Calculated properties

Within MACE-MPA-0 (machine-learned potential), Ti2HF (space group #115) (remark: doubtful: it relaxed to a cell whose proportions differ from the given one's by over 8%) is found to have an elastic tensor component C44 of 58.75 GPa, an isotropic Poisson ratio (VRH) of 0.372, a polycrystalline P-wave velocity of 6.537 km s⁻¹, a polycrystalline transverse sound velocity of 2.952 km s⁻¹ and a Debye temperature derived from elastic moduli of 439.6 K.
Within PBE+D3(BJ), CuAlAsBr (space group #24) is found to have a conduction-band effective mass of 0.17 m₀.
Within DFT-LDA, Ge2Ti2Te5 (space group #164) (uniaxial strain ε = +2% along [11-20]) is found to have a DOS near EF (about ±0.2 eV) of 0.789 states/eV per atom.
Within MACE-MPA-0+D3(BJ) (machine-learned potential), ordered YTa0.5Nb0.5O4 (space group #3) (remark: without LO-TO splitting) is found to have a highest-frequency Γ mode without LO–TO splitting of 776 cm-1.
KBiSn2O6 (space group Amm2) (-1% uniaxial strain along [010]) was studied in DFT-LDA, where its conduction-band effective mass equals 0.30 m₀.
Within GGA-PBE, LiGaS2 (space group R-3m) (remark: without LO-TO splitting) is found to have a highest-frequency Γ mode without LO–TO splitting of 364 cm-1.
Pb2WO5 (space group #12) was studied in PBE0@PBE, where its calculated E_gap equals 4.75 eV. In the lab, it shows a band gap of 3.9 eV (powder, UV/Vis reflectance absorption edge).
ordered Zr0.5Ti0.5GeSi (space group #5) was studied in DFT-LDA, where its DOS near EF (about ±0.2 eV) equals 0.354 states/eV per atom.
Within PET-MAD-S 1.6 (machine-learned potential), GeBi2Se2Te2 (space group #160) is found to have a mean atomic volume of 28.9 Å3/atom.
ordered Ga0.5Al0.5PN2 (space group #25) was studied in DFT-LDA, where its mean atomic volume equals 10.7 Å3/atom.
SnSi2Ge3 (space group #44) (uniaxial strain ε = -1% along [010]) was studied in DFT-LDA, where its unit cell dimension a equals 4.016 Å, its lattice parameter b equals 11.91 Å, its lattice parameter c equals 5.706 Å, its ρ equals 4.779 g/cm^3, its mean nearest-neighbour distance equals 2.406 Å and its distance from silicon to the closest atom in its first coordination shell equals 2.369 Å.
Within GLLB-SC, ordered In0.5Al0.5Se (space group #8) is found to have a calculated E_gap of 2.05 eV.